Calculated properties

GGA-PBEsol predicts that CaLaZn in I4mm has an elastic Debye temperature of 229.7 K.
r²SCAN predicts that Cu2 Dy1 La1 Si2 in P-3m1, No. 164 has a volume of 20.2 Å³ per atom.
HSE03 gives Co3 Ga1 Ge2 in P6/mmm, No. 191 a calculated band gap of 0.00 eV.
GGA-PBEsol gives rhombohedral perovskite LaCuO3 (biaxially strained by +1% in the (0001) plane) a volume of 11.4 Å³ per atom. In the lab, unstrained LaCuO3 (R-3c) shows a volume of 11.54 Å³/atom (diffraction).
LDA predicts that Ag1 Co1 W2 in Pmm2, No. 25 (at p = 8 GPa) has a calculated band gap of 0.00 eV.
CAM-B3LYP predicts that Lu2S3 in Pnma (on the lattice of Sb2S3) (remark: doubtful) has an extinction coefficient at 589 nm of 0.000.
LDA gives Al1 Ca4 Ni4 in C2/m, No. 12 (biaxially strained by +1.5% in the (010) plane) a calculated band gap of 0.00 eV.
WC gives O2 Pd1 Rh1 in R-3m, No. 166 (uniaxial strain ∥ [0001]: -2.4%) a density of states within about 0.2 eV of the Fermi level of 0.181 states/eV per atom and a mean Fermi velocity of 4.896 10⁵ m/s.